When the (321) surface of cubic Mg1 Sr1 (Pm3̄m, no. 221) is calculated with r²SCAN+rVV10, the work function is 2.80 eV.
When tetragonal Ag2 Ba1 Bi1 Sb1 (P4/nmm, no. 129) is calculated with r²SCAN+rVV10, the bulk modulus is 56 GPa.
Experiment gives ZrTiO4 (alloy, Pbcn) a highest zone-centre phonon of 799 cm⁻¹ (Raman spectroscopy). When orthorhombic zirconium titanate (P2₁2₁2, no. 18) is calculated with DFT-r2SCAN (remark: without LO-TO splitting), the highest zone-center phonon is 791 cm-1.
When BaV3O6 (Immm) is calculated with DFT-r2SCAN, the density is 5.42 g/cm³, the energy above competing phases is 256 meV/atom and the cohesive energy is 5.91 eV/atom.
We ran DFT-r2SCAN on a dilute Cu solute in Mo5C2 (C2/c) and found that its heat of solution of Cu is 1.20 eV, its heat of solution of Cu at saturation is 1.20 eV, its change of volume by one atom of Cu is -2.2 Å³ and its excess of the heat at saturation over that from the element is 0.00 eV.
We ran DFT-r2SCAN on the (001) surface of orthorhombic Gd1 Zn3 (Pnma, no. 62) and found that its surface energy is 1.29 J/m2.
When the (001) surface of tetragonal Ag2 Cd1 Si1 Te4 (I4̄2m, no. 121) is calculated with DFT-r2SCAN, the surface energy is 0.22 J/m2.
We ran r²SCAN+rVV10 on orthorhombic thallium cadmium triiodide (Pnma, no. 62) and found that its density-of-states mass of the electrons is 1.48 mₑ, its density-of-states mass of the holes is 1.63 mₑ, its electrons' least distance to the next band, among the states near their edge is 0.00 eV, its electron mass in the lightest direction is 0.32 mₑ, its electron mass in the heaviest direction is 1.48 mₑ and its distance from the electrons' edge to the other spin's is 0.00 eV.
In the lab, CaSnO3 (R-3) shows a volume of 13.29 Å³/atom (diffraction). When ilmenite-type calcium stannate is calculated with r²SCAN+rVV10, the volume is 13.2 Å³/atom.
We ran r²SCAN0 on triclinic B16 Lu1 O48 Sr7 Zr8 (P1, no. 1) and found that its formation energy is -3.21 eV/atom.
We ran r²SCAN+rVV10 on hexagonal Ge1 K1 P1 (P6₃mc, no. 186) and found that its density is 3.19 g/cm³, its energy above competing phases is 22 meV/atom and its cohesive energy is 3.23 eV/atom.
When the (010) surface of monoclinic Cd1 Te3 Zn2 (Cc, no. 9) is calculated with r²SCAN+rVV10, the semilocal electron affinity is 3.68 eV and the semilocal ionisation energy is 5.35 eV.
When the (110) surface of tetragonal Al1 Cu1 Er2 (P4/mmm, no. 123) is calculated with DFT-r2SCAN, the adsorption energy of whole NH3 in r2SCAN is -1.06 eV.
We ran DFT-r2SCAN on BaLa2O4 (Pnma) (metal: Al, role: anode) and found that its mean voltage with Al down to 0.05 V is 0.13 V, its capacity for Al down to 0.05 V is 1342 mAh/g and its change of volume with Al down to 0.05 V is 126 %.
We ran DFT (LDA) on Zn3BeSe4 (P-43m) and found that its shear modulus is 36 GPa and its Young's modulus is 92 GPa.
When the (015) surface of orthorhombic B4 Mn2 W1 (Immm, no. 71) is calculated with DFT-r2SCAN, the surface energy is 2.13 J/m2.
When monoclinic F2 O2 Sr2 (C2/m, no. 12) is calculated with r²SCAN+rVV10, the magnetic moment is 0.00 μB/atom.
We ran an estimate of Ce³⁺'s light (PBEsol ΔSCF and a learned potential's force constants, scaled to measurement) on barium tetragermanate-type BaSi₄O₉ (P321, no. 150) and found that its estimated energy of Ce³⁺'s 5d-4f emission is 3.90 eV.
We ran r²SCAN+rVV10 on Ag2ZnSnS4 (I-42m) and found that its binding energy of a hydrogen-like donor is 22.2 meV, its orbital radius of a hydrogen-like donor is 33.7 Å and its static permittivity that screens a point charge is 9.6.
When the (230) surface of orthorhombic Cu3 Sb1 Se3 (Pnma, no. 62) is calculated with DFT-r2SCAN, the surface energy is 0.29 J/m2.
When a neutral Fe vacancy (V(Fe)) in tetragonal Al3 Fe1 Mn2 (P4/mmm, no. 123) is calculated with DFT-r2SCAN, the change of the net moment by a vacancy is 3.93 μB.
We ran DFT-r2SCAN on hexagonal Hf40 Li1 Sc7 (P6̄2m, no. 189) (non-spin-polarized) and found that its computed band gap is 0.00 eV.
We ran r²SCAN+rVV10 on orthorhombic Bi2 In1 S4 (Pbam, no. 55) and found that its volume is 24.1 Å³/atom.
When thortveitite-type magnesium pyroarsenate is calculated with r²SCAN+U, the bulk modulus is 116 GPa.